Computed values

Compound	Symmetry	Case	Functional	Result	measured
RbMnSb	P4/nmm	+1.5% biaxial strain in the (001) plane	DFT (PBEsol)	highest spin moment of any atom 3.802 μB; strain energy 1.721 meV per atom; mean in-plane stress (negative in compression) 0.643 GPa	unstrained RbMnSb (P4/nmm): ordered moment = 4.22 μB (for Mn, at 9.9 K, by neutron diffraction)
AlNi	P3m1	-	DFT (PBEsol)	electronic density of states near the Fermi level (within about 0.2 eV) 0.596 states/eV per atom	-
AlInZr2N4	Cmmm, orthorhombic	-	DFT (PBEsol)	volume 11.5 A^3/atom	-
Cd2STe	R3m, rhombohedral	+3% uniaxial strain along [1-100], other dimensions held	DFT (PBEsol)	strain energy 5.100 meV per atom; uniaxial stress σ (positive in tension) 2.080 GPa	-